First-principles data

Formula	Space group	System	Method	Remark	Result	experimental value
Ga2B2P3Sb	R3m	(0001) in-plane biaxial strain of +4.5%, no out-of-plane cell relaxation	TPSSh	-	calculated direct gap Eg,dir 0.787 eV	-
Mg2Ta2O7	C2/m	-	optB88-vdW	-	calculated direct gap Eg,dir 3.966 eV	-
BaTiSe3 (barium titanium selenide)	P3m1	-	PBE0	-	calculated direct gap Eg,dir 1.982 eV	BaTiSe3 (P31c): band gap = 0.2 eV (lowest absorption edge in polarised infrared transmission)
Ga4As3Sb	P-4m2	-	DFT-r2SCAN	-	calculated direct gap Eg,dir 0.512 eV	GaAs0.75Sb0.25 (alloy, F-43m): band gap = 1.08 eV (film, 300 K, photoemission)
PbC2O4 (lead(II) oxalate)	C2/c	-	DFT (LDA)	-	calculated direct gap Eg,dir 2.743 eV	-
BaMgF4 (barium magnesium tetrafluoride)	Cmcm	-	DFT-HSE06	-	calculated direct gap Eg,dir 9.259 eV	BaMgF4 (Cmc21): optical gap = 9.5 eV (absorption onset from transmission and excitation spectra)
monoclinic indium orthoniobate	-	+1% strain applied along the [010] axis	evGW@r2SCAN	-	calculated direct gap Eg,dir 5.524 eV; median energy of optical excitations 9.585 eV	-
PbCd3S4	Pm	-	DFT-HSE06	-	calculated direct gap Eg,dir 2.657 eV; hole effective mass (harmonic mean over directions) 0.808 m0	-
RbK2Cu3Bi2	R-3m	-	TASK	-	calculated direct gap Eg,dir 1.804 eV	-
CsInSe3	Cc	-	N12-SX	-	calculated direct gap Eg,dir 2.698 eV	-
Ba2NiPtO6	P3m1	-	MN15-L	-	calculated direct gap Eg,dir 1.403 eV	-
C12H10P2Te2	P1	-	HSE06+D3	-	calculated direct gap Eg,dir 1.923 eV; hole effective mass (harmonic mean over directions) 1.028 m0	-
Sn3Br2I4	P-3m1	-	r2SCAN0	-	calculated direct gap Eg,dir 3.121 eV	-
monoclinic barium bismuth oxide	C2/m	+4.5% strain applied along the [001] axis	DFT (LDA)	doubtful: the gap is so narrow that the bands may be crossed or inverted	calculated direct gap Eg,dir 0.891 eV	-
Cs4Ca4AsPSb2	Aem2	-	DFT-PBEsol	-	calculated direct gap Eg,dir 1.761 eV	-
ZnO (zinc monoxide)	P3m1	(0001) in-plane biaxial strain of +3.6%, no out-of-plane cell relaxation	DFT-PBEsol	-	calculated direct gap Eg,dir 0.567 eV	unstrained ZnO (P63mc): band gap = 3.37 eV (300 K)